BaPd₂As₂ (space group #139) | r2SCAN | modulus of rigidity 36 GPa | modulus of elasticity in tension 94 GPa
In₂GeTe (space group #166) | r2SCAN+rVV10 | modulus of rigidity 15 GPa | modulus of elasticity in tension 38 GPa
RhAsSe (space group #198) | r2SCAN+rVV10 | modulus of rigidity 94 GPa | modulus of elasticity in tension 234 GPa
tetragonal spinel cobalt manganite | r2SCAN+U | modulus of rigidity 60 GPa | modulus of elasticity in tension 159 GPa
LaZn₃As₃ (space group #62) | r2SCAN+D4 | modulus of rigidity 41 GPa | modulus of elasticity in tension 104 GPa
HoAgBi₂ (space group #129) | r2SCAN+rVV10 | modulus of rigidity 27 GPa | modulus of elasticity in tension 73 GPa
SrRh₃Zn₂ (space group #191) | r2SCAN+rVV10 | modulus of rigidity 56 GPa | modulus of elasticity in tension 148 GPa
LiPa₃O₈ (space group #221) | r2SCAN | modulus of rigidity 83 GPa | modulus of elasticity in tension 217 GPa
TiGeTe₄ (space group #10) | r2SCAN+rVV10 | modulus of rigidity 14 GPa | modulus of elasticity in tension 36 GPa
InVO2 (space group C2/m) | r2SCAN | modulus of rigidity 53 GPa | modulus of elasticity in tension 139 GPa
Pd₂Sb (space group #36) | r2SCAN | modulus of rigidity 42 GPa | modulus of elasticity in tension 114 GPa
SbPS4 (space group P-1) | r2SCAN+rVV10 | modulus of rigidity 6 GPa | modulus of elasticity in tension 15 GPa
Sc₂CoP (space group #38) | r2SCAN | modulus of rigidity 69 GPa | modulus of elasticity in tension 170 GPa
Nb₃Pd (space group #223) | r2SCAN | modulus of rigidity 77 GPa | modulus of elasticity in tension 204 GPa
AuSi (space group #63) | r2SCAN+rVV10 | modulus of rigidity 30 GPa | modulus of elasticity in tension 77 GPa
Ir6ZnGa5 (space group Immm) | r2SCAN | modulus of rigidity 97 GPa | modulus of elasticity in tension 256 GPa
SrPt3Ge (space group P4/nmm) | r2SCAN | modulus of rigidity 55 GPa | modulus of elasticity in tension 146 GPa
SnTa₃S₆ (space group #193) | r2SCAN+rVV10 | modulus of rigidity 49 GPa | modulus of elasticity in tension 119 GPa
VMo2 (space group C2/m) | r2SCAN | modulus of rigidity 100 GPa | modulus of elasticity in tension 265 GPa
LaV₄₇N₂₄ (space group #8) | r2SCAN | modulus of rigidity 137 GPa | modulus of elasticity in tension 352 GPa
CsMgCl3 (space group P63/mmc) | r2SCAN+rVV10 | modulus of rigidity 10 GPa | modulus of elasticity in tension 26 GPa
Mg₃Rh₃Bi (space group #166) | r2SCAN | modulus of rigidity 49 GPa | modulus of elasticity in tension 128 GPa
Nb₄GaC₃ (space group #194) | r2SCAN | modulus of rigidity 150 GPa | modulus of elasticity in tension 370 GPa
Ru₂Ir (space group #63) | r2SCAN+rVV10 | modulus of rigidity 203 GPa | modulus of elasticity in tension 513 GPa
K2Hg3Ge2S8 (space group Aea2) | r2SCAN | modulus of rigidity 11 GPa | modulus of elasticity in tension 28 GPa
CaNb₈O₁₄ (space group #55) | r2SCAN | modulus of rigidity 101 GPa | modulus of elasticity in tension 258 GPa
Hf₂Ni₃Rh₃ (space group #47) | r2SCAN | modulus of rigidity 107 GPa | modulus of elasticity in tension 274 GPa
ZrTa₂₄W₇ (space group #225) | r2SCAN | modulus of rigidity 64 GPa | modulus of elasticity in tension 175 GPa
Ti₃Pd₄ (space group #63) | r2SCAN | modulus of rigidity 44 GPa | modulus of elasticity in tension 121 GPa
TlScF₆ (space group #148) | r2SCAN+rVV10 | modulus of rigidity 20 GPa | modulus of elasticity in tension 48 GPa
TiWNi₆ (space group #187) | r2SCAN | modulus of rigidity 107 GPa | modulus of elasticity in tension 281 GPa
manganese(II) fluoride (space group #60) | r2SCAN+U | modulus of rigidity 25 GPa | modulus of elasticity in tension 69 GPa; vs experimental value: MnF2 (P42/mnm): shear modulus = 30 GPa (single crystal, Voigt-Reuss-Hill average of measured single-crystal constants)